Simulation summary

crystal; symmetry; case; theory; remark; top zone-centre optical mode [cm⁻¹]; experimental value
MgAl3; Cmmm; -; PBEsol; without LO-TO splitting; 328; -
tetragonal HfMoN2; P4/nmm; -; MACE-MPA-0 (machine-learned potential); without LO-TO splitting; 539; -
cubic Li2MgPb; Fm-3m; -; MACE-MPA-0 (machine-learned potential); without LO-TO splitting; 283; -
trigonal ordered HgSe0.5Te0.5; P3m1; -; LDA; without LO-TO splitting; 169; -
orthorhombic ordered Sc0.75Al0.25N; Pmmm; +0.75% biaxial strain in the (100) plane; MACE-MPA-0 (machine-learned potential); without LO-TO splitting; 641; -
cubic CoSb2; Pa-3; -; PBEsol; without LO-TO splitting; 226; -
tetragonal ordered Cs0.5Rb0.5Cl0.5I0.5; P4mm; -2.4% biaxial strain in the (001) plane; PBEsol; without LO-TO splitting; 105; -
cubic PbGe; F-43m; on the lattice of SnGe; PBE; without LO-TO splitting; 197; -
monoclinic PbSi5C6; Cm; -; GFN1-xTB (tight binding); without LO-TO splitting; 854; -
rhombohedral SrHfO3; R3m; at 5 GPa; PBEsol; without LO-TO splitting; 637; -
Bi2O2Se; I4/mmm; -3% uniaxial strain along [001]; PET-OMAD-S (machine-learned potential); without LO-TO splitting; 413; -
breithauptite (NiSb); P63/mmc; -2% uniaxial strain along [0001]; PBEsol; without LO-TO splitting; 285; -
hexagonal LiBeSb; P63mc; -; PET-OMAD-S (machine-learned potential); without LO-TO splitting; 454; -
LaAlO3; I4/mcm; -; SevenNet-0 (machine-learned potential); without LO-TO splitting; 730; -
hexagonal ZrNbN2; P-6m2; -0.5% biaxial strain in the (0001) plane; MACE-MPA-0 (machine-learned potential); without LO-TO splitting; 618; -
trigonal In6P5As; P3m1; -; GFN1-xTB (tight binding); without LO-TO splitting; 352; -
tetragonal TaP; I41md; -; r2SCAN; without LO-TO splitting; 411; highest zone-centre phonon = 411 cm⁻¹ (single crystal, Raman at room temperature)
Li2Sn2O5; Ccc2; -; SevenNet-l3i5 (machine-learned potential); without LO-TO splitting; 802; -
CuAu-ordered Ga0.5Al0.5N; -; -; LDA; without LO-TO splitting; 704; -
tetragonal TlAuBi2; P4/mmm; -; PET-OMAD-S (machine-learned potential); without LO-TO splitting; 99; -
tetragonal Cu2PbGeS4; I-4; +2.4% biaxial strain in the (001) plane, other dimensions held; r2SCAN; without LO-TO splitting; 320; -
In5GaAs6; P31m; -; PBEsol; without LO-TO splitting; 240; -
orthorhombic TiPd martensite; -; +4.5% uniaxial strain along [010]; LDA; without LO-TO splitting; 251; -
CsCl-type PdLi; Pm-3m; +2% biaxial strain in the (001) plane, other dimensions held; PBEsol; without LO-TO splitting; 377; -
CsCl-type MgAg; -; -; PET-OMAD-S (machine-learned potential); without LO-TO splitting; 210; -
HfIr3; Pm-3m; -; r2SCAN; without LO-TO splitting; 176; -
cubic ScAg3C; Pm-3m; -; PET-OMat-S (machine-learned potential); without LO-TO splitting; 437; -
Th2Ag; I4/mcm; -; PET-OMat-S (machine-learned potential); without LO-TO splitting; 151; -
rhombohedral La2FeGaO6; R-3; -; CHGNet 0.3.0 (machine-learned potential); without LO-TO splitting; 691; -
cubic K2TaBiO6; Fm-3m; -; PBE; without LO-TO splitting; 785; -
monoclinic InAl5P6; Cm; -; GFN1-xTB (tight binding); without LO-TO splitting; 400; -
InTe; -; sheet, +2% biaxial strain in its plane; LDA; without LO-TO splitting; 206; -